First-principles data

Q: What does optB88-vdW give for C15 Rh₂Ho?
A: The lattice parameter along the a axis is 7.502 Å.
Measurements on Rh2Ho (Fd-3m) find a = 7.426 Å (C15 Cu2Mg type).

Task: estimate the PBE result for CeNiC2 (space group Amm2).
Answer: lattice parameter along the a axis 3.837 Å, cell parameter along the b axis 4.540 Å and lattice constant c 6.004 Å
In experiments on it, a = 3.875, b = 4.548, c = 6.16 Å (orthorhombic CeNiC2-type, 300 K, Amm2 setting, powder XRD, on the paper's own axes).

Task: estimate the PBEsol result for marcasite-type OsAs₂.
Answer: lattice parameter along the a axis 5.420 Å, cell parameter along the b axis 6.187 Å and lattice constant c 3.007 Å
In experiments on OsAs2 (Pnnm), a = 5.406, b = 6.175, c = 2.994 Å (298 K, diffraction, on the paper's own axes).

Task: estimate the HSE06 result for Hg₃AsS₄Cl (space group P6₃mc).
Answer: lattice parameter along the a axis 7.504 Å and lattice constant c 9.568 Å
Experimentally, it has a = 7.45, c = 9.022 Å (single crystal, 293 K, single-crystal X-ray diffraction).

Task: estimate the r²SCAN+U result for sursassite (Mn₂Al₃Si₃O₁₄H₃).
Answer: lattice parameter along the a axis 8.650 Å, cell parameter along the b axis 5.753 Å, lattice constant c 9.694 Å and β 109.17 °

Task: estimate the PBE+D3 result for W5Si3-type pentavanadium trisilicide.
Answer: lattice parameter along the a axis 9.278 Å and lattice constant c 4.657 Å
Experimentally, V5Si3 (I4/mcm) has a = 9.41, c = 4.747 Å (W5Si3 type).

Q: What does PBE+D3 give for magnesium gallium sulfide (MgGa₂S₄) (space group C2/c)?
A: The lattice parameter along the a axis is 12.662 Å, the cell parameter along the b axis is 22.556 Å, the lattice constant c is 6.391 Å and the β is 108.73 °.

Task: estimate the HSE06 result for Cs5P5Se12 (space group P-4).
Answer: lattice parameter along the a axis 14.253 Å and lattice constant c 7.769 Å
As measured, it has a = 13.968, c = 7.546 Å (292 K, diffraction).

Q: What does MS2 give for Pb (space group Fm-3m)?
A: The lattice parameter along the a axis is 4.914 Å.
In the lab, Pb (Fm-3m) shows a = 4.95 Å (polycrystal, 298 K, X-ray powder diffraction).

Task: estimate the PBE0 result for cubic Laves phase Zn₂Hf.
Answer: lattice parameter along the a axis 7.347 Å
Experiment gives Zn2Hf (Fd-3m) a = 7.32 Å (diffraction).

Task: estimate the revPBE result for o-Ni₄B₃.
Answer: lattice parameter along the a axis 12.026 Å, cell parameter along the b axis 3.013 Å and lattice constant c 6.617 Å
Experimentally, it has a = 11.954, b = 2.982, c = 6.568 Å (diffraction, on the paper's own axes).

Q: What does AM05 give for orthorhombic tungsten(IV) telluride (remark: it relaxed far from the starting structure)?
A: The lattice parameter along the a axis is 3.431 Å, the cell parameter along the b axis is 6.247 Å and the lattice constant c is 22.837 Å.
When it is measured, a = 6.282, b = 3.496 Å (orthorhombic Td, (literature setting, quoted experimental lattice constant, on the paper's own axes).

Q: What does HSE06 give for Sn₃Sc₅ (space group P6₃/mcm)?
A: The lattice parameter along the a axis is 8.409 Å and the lattice constant c is 6.087 Å.
When it is measured, a = 8.35, c = 6.055 Å (diffraction).

Task: estimate the PBE+U result for iron(II) orthosilicate (Fe₂SiO₄) (space group Pnma).
Answer: lattice parameter along the a axis 10.674 Å, cell parameter along the b axis 6.162 Å and lattice constant c 4.883 Å
Experiment gives it a = 10.471, b = 6.086, c = 4.818 Å (293 K, diffraction, on the paper's own axes).

Q: What does r2SCAN give for yttrium manganate (YMnO₃) (space group P6₃cm)?
A: The lattice parameter along the a axis is 6.119 Å and the lattice constant c is 11.444 Å.
When YMnO3 (P63cm) is measured, a = 6.13, c = 11.4 Å (hexagonal, 298 K).

Q: What does vdW-DF-cx give for orthorhombic lanthanum indium oxide?
A: The lattice parameter along the a axis is 5.955 Å, the cell parameter along the b axis is 8.223 Å and the lattice constant c is 5.711 Å.
Measurements on LaInO3 (Pnma) find a = 5.94, b = 8.216, c = 5.723 Å (295 K, diffraction, on the paper's own axes).

Task: estimate the HSE06+D3 result for tricesium arsenide (Cs₃As) (space group P6₃cm).
Answer: lattice parameter along the a axis 10.479 Å and lattice constant c 10.914 Å
As measured, it has a = 10.783, c = 11.147 Å (single crystal, 293 K, single-crystal X-ray diffraction).

Task: estimate the PBE result for PdCs₂Se₈ (space group I4₁/acd).
Answer: lattice parameter along the a axis 15.386 Å and lattice constant c 13.558 Å

Task: estimate the BLYP result for AgAsSe₂ (space group R-3m).
Answer: lattice parameter along the a axis 4.020 Å and lattice constant c 20.300 Å
When it is measured, a = 3.915, c = 20.376 Å (diffraction).

Task: estimate the HSE06+D3 result for ZnTa2O6 (space group P42/mnm).
Answer: lattice parameter along the a axis 4.712 Å and lattice constant c 9.150 Å

Q: What does BLYP give for Heusler GaNbNi₂?
A: The lattice parameter along the a axis is 6.078 Å.
Measurements on it find a = 5.958 Å (Cu2MnAl type).

Task: estimate the revTPSS result for α-iron tetraphosphide (space group P2₁/c).
Answer: lattice parameter along the a axis 4.589 Å, cell parameter along the b axis 13.566 Å, lattice constant c 6.948 Å and β 101.42 °

Q: What does r2SCAN give for alpha-stannous selenide (space group Pnma)?
A: The lattice parameter along the a axis is 11.673 Å, the cell parameter along the b axis is 4.126 Å and the lattice constant c is 4.702 Å.
As measured, SnSe (Pnma) has a = 11.507, b = 4.155, c = 4.447 Å (orthorhombic GeSe-type, Pnma setting, powder diffraction, on the paper's own axes).

Q: What does r²SCAN+D3 give for gamma'-MoC (space group P63/mmc)?
A: The lattice parameter along the a axis is 3.005 Å and the lattice constant c is 10.587 Å.
Measurements on it find a = 2.932, c = 10.97 Å (γ′, hexagonal, x-ray diffraction).